WSSe, 2D sheet | PBE0@PBE | computed band gap: 3.0 eV
PdTaNbS6, 2D sheet, under an in-plane biaxial strain of +2% | AM05 | computed band gap: 0.0 eV
Ba2TiPbO6 [Fm-3m] | HSE06 | computed band gap: 3.0 eV
MgZn2O3 [P63mc, #186] | WC | computed band gap: 1.3 eV; vs experiment: MgZn2O3 (alloy, P63mc): band gap 3.99 eV (film, optical transmission)
NaSrIn3P4 [P-43m, #215] | HSE06@PBE | computed band gap: 0.9 eV
AlP [Pa-3, #205] | HSE06 | computed band gap: 1.8 eV; vs experiment: AlP (phase not stated): band gap 2.45 eV (approximate)
MnFePdNi5 [Amm2, #38], ε_[010] = -3.6%, uniaxial | PBE | computed band gap: 0.0 eV
Mg2SSe [P3m1] | PBE0@PBE | computed band gap: 4.4 eV